Simulation summary

Compound & Space group & Case & Method & Remark & Result & lab value \\
\hline
alpha-lithia & - & biaxially strained by +2.4% in the (110) plane, cell otherwise fixed & DFT (LDA) & - & computed E_g^dir 5.175 eV & - \\
Cs2LiSb & No. 216 & - & DD-RSH-CAM & - & computed E_g^dir 1.558 eV & - \\
stannite Cu2CdSiTe4 & I-42m & -1% uniaxial strain along [100] & DFT-HSE06 & - & computed E_g^dir 1.302 eV; E_strained − E_unstrained 0.360 meV atom⁻¹; uniaxial stress σ (positive in tension) -0.404 GPa & - \\
I3Li7O2 & No. 139 & - & DFT-HSE06 & - & computed E_g^dir 5.516 eV & - \\
In2Ga2AlAs5 & I-4m2 & - & rVV10 & doubtful: the gap is so narrow that the bands may be crossed or inverted & computed E_g^dir 0.125 eV & - \\
fergusonite lutetium niobate & - & - & DFT-HSE06 & - & computed E_g^dir 5.322 eV & - \\
NaPSr & No. 166 & - & SOGGA & - & computed E_g^dir 0.880 eV & - \\
AsGaIn3P3 & No. 6 & pressurized to 4 GPa & SCAN & - & computed E_g^dir 1.005 eV & - \\
Ge3S2Se3Sn2 & No. 160 & - & MS0 & doubtful: the gap is so narrow that the bands may be crossed or inverted & computed E_g^dir 0.390 eV & - \\
FI2Y & No. 194 & biaxially strained by +3% in the (11-20) plane, cell otherwise fixed & r²SCAN+D3(BJ)-ATM & - & computed E_g^dir 3.079 eV & - \\
AlIn3S2Sn2 & No. 5 & - & DFT-HSE06 & - & computed E_g^dir 0.606 eV & - \\
MgTa2O6 & P42/mnm & +3% biaxial strain in the (001) plane & RS-DDH & - & computed E_g^dir 4.792 eV & MgTa2O6 (P42/mnm): optical gap 4.28 eV (at an unstated temperature, from the absorption edge in transmission, on a single crystal) \\
Cd6S2SeTe3 & No. 1 & - & SCAN & - & computed E_g^dir 0.878 eV & - \\
orthorhombic GeS & Pnma & +4.5% shear strain between [010] and [100] & LAK & - & computed E_g^dir 1.491 eV & unstrained GeS (Pnma): smallest direct gap 1.6 eV (single crystal, room-temperature absorption) \\
ordered Hg0.25Zn0.75S & No. 156 & - & PBEsol+U & - & computed E_g^dir 1.019 eV & - \\
21R-silicon carbide & - & - & GFN1-xTB (tight binding) & - & computed E_g^dir 2.940 eV & SiC (3C, F-43m): smallest direct gap 6.0 eV (298 K) \\